Calculated properties

* hexagonal Mo5Ge3 [P63/mcm]: B3LYP ΔEf 0.14 eV/atom
* α-alumina: r2SCAN, at 300 K with vibrations volume 8.6 Å3/atom [experimental value: volume 8.47 Å³/atom (diffraction)]
* rock salt europium sulfide [Fm-3m]: RPBE site-resolved spin magnetic moment of Eu 6.77 μ_B
* tetragonal TiAu2 [I4/mmm]: BEEF-vdW site-resolved spin magnetic moment of Ti 0.61 μ_B
* tetragonal HgIn2Te4 [I-42m]: revTPSS B0 24 GPa [experimental value: bulk modulus 29.9 GPa (defect stannite, single crystal, 77 K, ultrasonic)]
* monoclinic CeMoO4Cl [Pc]: rev-vdW-DF2 lattice parameter a 9.635 Å, b 5.866 Å, unit-cell parameter c 7.583 Å, crystallographic angle β 90.13 degrees
* cubic potassium tantalate (KTaO3) [Pm-3m]: HSE06 hybrid DFT calculated band gap Eg 3.59 eV [experimental value: band gap 3.6 eV (powder, diffuse reflectance absorption spectroscopy)]
* Sr(NO3)2 [Pa-3]: PBE0 B0 31 GPa [experimental value: bulk modulus 33.7 GPa (at 293 K)]
* rhombohedral RbTbSe2 [R-3m]: r2SCAN+D3 volume 30.3 Å3/atom [experimental value: volume 30.37 Å³/atom (153 K, diffraction)]
* monoclinic RbAuI3 [C2/m]: r2SCANh ΔEf -0.81 eV/atom
* zinc blende ZnS [F-43m]: PBE0 ΘD 361 K [experimental value: Debye temperature 315 K (zincblende)]
* rock salt titanium nitride: r2SCAN meta-GGA B0 298 GPa [experimental value: bulk modulus 318 GPa (rock-salt)]